Calculations on tetragonal Li2PbNb2O7 (space group I4/mmm, #139) with DFT-PBEsol yield an effective mass of electrons of 0.43 m_0.

With PET-OMat-S (machine-learned potential), we obtain for monoclinic Ta5NbN6 (space group Cm, #8) (-1% axial strain in the [010] direction) a strain energy per atom of 2.104 meV/atom and a uniaxial normal stress (compression negative) of -5.764 GPa.

Calculations on tetragonal ordered Ba0.5Ca0.5WO4 (space group I-4, #82) (at a pressure of 10 GPa) with PET-OMat-S (machine-learned potential) yield a V/N of 13.8 Å³ per atom.

Calculations on cubic Mo (space group Im-3m, #229) with DFT (r2SCAN) yield an elastic constant C44 of 107.0 GPa, a Poisson's ratio (Hill) of 0.299, a polycrystalline P-wave velocity of 6.621 km s⁻¹, a S-wave velocity of the polycrystalline material of 3.545 km s⁻¹ and an elastic Debye temperature θD of 471.0 K. Experimentally, it has a C44 of 107 GPa (bcc (A2)), a Poisson's ratio of 0.32, a longitudinal speed of sound of 6.29 km/s (293 K), a transverse speed of sound of 3.569 km/s (cubic, 0 K) and a Debye temperature of 450 K (compiled low-temperature limit).